Simulation summary

formula  space group  functional  result  measured
Sr2PBr  R-3m, No. 166  r2SCAN+rVV10  magnetic moment per atom 0.00 Bohr magnetons per atom  -
Cs2GaAlTe4  C2, No. 5  G0W0 from r2SCAN  calculated Eg (G0W0) 3.11 eV  -
LuBi3O6 (001)  I-42m, No. 121  r2SCAN  surface energy 0.65 J m-2  -
Al7Te10  R32, No. 155  r2SCAN+rVV10  magnetic moment per atom 0.00 Bohr magnetons per atom  -
Au2Ti7N6  P-3m1, No. 164  r2SCAN  calculated density 8.14 g/cc; energy relative to competing phases 23 meV atom⁻¹; cohesion energy 6.19 eV atom⁻¹; DOS(EF) 0.53 per eV per atom  -
Y2NiIr  Fm-3m, No. 225  r2SCAN  E_f -0.63 eV atom⁻¹  -
IrTe  P-3m1  r2SCAN+D4  V/N 23.6 Å3/atom  IrTe (P63/mmc): volume = 18.09 Å³/atom (diffraction)
Mo3RhPt2  Pmma, No. 51  PBEsol  magnetic moment per atom 0.00 Bohr magnetons per atom  -
CaO2  C2/c, No. 15  r2SCAN+rVV10  calculated density 3.19 g/cc; energy relative to competing phases 7 meV atom⁻¹; cohesion energy 4.86 eV atom⁻¹  CaO2 (I4/mmm): density = 3.23 g/cm³
VO2F·H2O  Pc, No. 7  the RPA on parting layers (on PBEsol's orbitals, with r2SCAN+D4's spacing and relaxation)  RPA exfoliation energy 33.3 meV/Å^2  -
L21 Fe2TiAl (331)  -  r2SCAN  surface energy 2.25 J m-2  -
Ca15Mg6Sb4As2S12 (10-12)  P3, No. 143  r2SCAN+rVV10  surface energy 0.64 J m-2  -